At the WC level, CuCr5Se8 (copper chromium selenide) (F-43m) (biaxially strained by +2.4% in the (001) plane) shows a magnetic moment of 1.07 μB/atom. According to DFT-PBEsol, BeHg2Mg2S8Zn3 (Pm) has an electron effective mass m* of 0.16 m0. At the hybrid DFT (HSE06) level, C2SiTi (R3m) (R3m atomic arrangement with 50% mixed pairs) (remark: doubtful: it includes the strain energy of another functional's geometry) shows a total energy with respect to the R3m configuration with 25% unlike-atom pairs of 49.26 meV atom⁻¹. At the r2SCAN+rVV10 level, BaCaFeO6Sr (P4_2/mmc) shows a theoretical bandgap of 0.00 eV. According to DFT (r2SCAN), intermetallic FeNi8Au2 (C2/m) (with the lattice vectors of FeNi8Cu2) has a magnetic moment of 0.72 μB/atom. According to vdW-DF3-opt2, chalcopyrite AgGaS2 has an E_form of -0.58 eV per atom. Measurements on it find a formation enthalpy of -302.8 kJ/mol (298 K, EMF). At the revTPSS level, intermetallic Ni2Pd4Cu3Sn3 (P3m1) (remark: doubtful: it includes the strain energy of another functional's geometry) shows an E_form of -0.31 eV per atom. At the r2SCANh level, CdSe4Te2Zn5 (P31m) shows a theoretical bandgap of 1.94 eV. According to DFT-PBEsol, cubic HfO3Sr (Pmmm initial structure) has a mean atomic volume of 13.7 Å3/atom. At the rev-vdW-DF2 level, C4Ge5Si7 (Pm) (at 15 GPa) shows a N(E) within ~0.4 eV of EF of 0.111 states/eV per atom. According to PBEsol+D3(BJ), LiCdInSe3 (Cm) (+2% biaxial strain in the (010) plane) (remark: doubtful) has a reciprocal of the direction-averaged inverse hole effective mass of 0.403 m0. According to GAM, NaO5PZr (C2/c) (biaxially strained by +3.6% in the (001) plane) (remark: doubtful) has a k (193 nm) of 0.686. According to G0W0+BSE, CsCl-type BrCs has an EB of the lowest-lying direct exciton of 0.571 eV, a first bright exciton energy EX of 6.409 eV and a refractive index n at 589 nm with electron-hole interaction of 1.767. Measurements on it find a refractive index of 1.6711 (cubic, single crystal, at 2000 nm, 298 K). At the DFT-PBEsol level, Na2LaBiSe4 (sodium lanthanum bismuth selenide) (P2/m) shows a mean atomic volume of 27.0 Å3/atom. At the GW (G₀W₀@r2SCAN) level, LiSr2AgP2 (Amm2) shows a theoretical bandgap of 1.30 eV. According to DFT (r2SCAN), PdSiTe (Pca2_1) has a longest Te–neighbour distance in the first coordination sphere of 2.805 Å. At the DFT (r2SCAN) level, TiCu2Al (P63/mmc) (-0.75% biaxial strain in the (0001) plane) shows a mean atomic volume of 13.7 Å3/atom. Experimentally, unstrained TiCu2Al (Fm-3m) has a volume of 13.66 Å³/atom (diffraction). At the GLLB-SC level, RuAsS (P21) shows a reciprocal of the direction-averaged inverse hole effective mass of 1.085 m0. According to DFT-PBEsol, intermetallic Mn6Fe3Co2Ni (Cc) has a N(E) within ~0.4 eV of EF of 1.322 states/eV per atom and a total energy with respect to the Cm configuration with 67% unlike-atom pairs of 0.421 meV atom⁻¹. According to PBE0, Cd2Pb4SeTe5 (C2/m) (biaxially strained by -1% in the (001) plane) has a mean atomic volume of 31.3 Å3/atom. At the PBEsol+DMFT level, intermetallic Ta2Ag9Ni (I4/mmm) (I4/mmm atomic arrangement with 67% mixed pairs) shows a largest lasting magnetic moment of any d shell in the paramagnetic regime of 0.551 Bohr magnetons, a largest instantaneous d-electron local moment of 1.021 Bohr magnetons and a quasiparticle mass renormalisation of 1.101. At the PBEsol+SOC level, Fe3N2 (R-3c) (spins parallel) shows a N(E) within ~0.2 eV of EF of 1.020 states/eV per atom, a maximum spin magnetic moment on a single atom of 0.458 Bohr magnetons and a maximum on-site orbital magnetic moment (absolute value) of 0.002 Bohr magnetons. At the HSE06+D3 level, C4H20Cl6Ir2O6 (P-1) shows a mean atomic volume of 11.1 Å3/atom. According to PET-OMat-S+D3(BJ) (machine-learned potential), Hf3Zr2SSe9 (P3m1) has a mean atomic volume of 24.0 Å3/atom. At the WC level, Co3Ga (Fm-3m) shows a magnetic moment of 0.99 μB/atom. According to DFT-PBEsol, PdIr3Ge2 (P-6m2) has a mean atomic volume of 14.3 Å3/atom. At the DFT-PBEsol level, intermetallic Mn2Fe3Pt2Pd (Pmm2) (remark: not the ground state) shows a maximum spin magnetic moment on a single atom of 3.498 Bohr magnetons. According to hybrid DFT (HSE06), As3Ga7NP3 (R3m) (remark: doubtful: it includes the strain energy of another functional's geometry) has an E_form of -0.35 eV per atom. According to PET-OMat-S (machine-learned potential), Rb4ZrTiAs4 (rubidium zirconium titanium arsenide) (I222) has a polycrystalline shear modulus in the Voigt-Reuss-Hill approximation of 8.19 GPa, a Hill-averaged Young's modulus of 21.45 GPa, a ν_VRH of 0.309, a longitudinal sound velocity vl (polycrystalline) of 2.897 km s⁻¹, an isotropic aggregate VS of 1.522 km s⁻¹ and a Debye temperature from elastic constants of 152.5 K. According to DFT (r2SCAN), V6NiPd (Pm-3) has a density ρ of 7.447 g/cc, an average nearest-neighbor distance of 2.392 Å, an a-axis length of 4.717 Å and a mean distance between the nickel site and the 12 closest atoms of 2.626 Å. At the r2SCAN+D3(BJ) level, VSn4Se10 (vanadium tin selenide) (P-3m1) shows a N(E) within ~0.4 eV of EF of 0.203 states/eV per atom, a spin polarization near the Fermi level of 66.59 % and a maximum spin magnetic moment on a single atom of 1.639 Bohr magnetons. At the SCAN level, B2CaO4 (Cccm) (remark: doubtful: it includes the strain energy of another functional's geometry) shows an E_form of -2.89 eV per atom. Experiment gives B2CaO4 (Pbcn) a formation enthalpy of -2030.9 kJ/mol, or -3.007 eV/atom (single crystal, 298 K).